Calculated properties

CoPt₂Al₄ (space group R3̄m), (0001)-plane biaxial strain: +2.4% by MACE-MPA-0 (machine-learned potential) => volume 15.4 Å³ per atom
monoclinic magnesium tungsten oxide by LDA => volume 10.7 Å³ per atom; vs experimental value: volume 10.98 Å³/atom (diffraction)
AlB2-type scandium diboride (space group P6/mmm), (0001)-plane biaxial strain: +1.6% by HSE12s => volume 10.2 Å³ per atom; vs experimental value: unstrained ScB2 (P6/mmm): volume 10.08 Å³/atom (diffraction)
L12 CrPt₃ (space group Pm3̄m), (001)-plane biaxial strain: +0.75% by LAK => volume 15.5 Å³ per atom; vs experimental value: unstrained CrPt3 (Pm-3m): volume 14.52 Å³/atom (diffraction)
Li₉NTe₃ (space group Pm3̄m) by PBEsol => volume 16.9 Å³ per atom
Ga3N2As (space group P3m1) by PBEsol => volume 14.7 Å³ per atom
ZrTiN₂ (space group Pmmn) by LDA => volume 10.4 Å³ per atom
PdTeO3 (space group P21/m), -1% biaxial strain in the (001) plane by r²SCAN+rVV10 => volume 14.9 Å³ per atom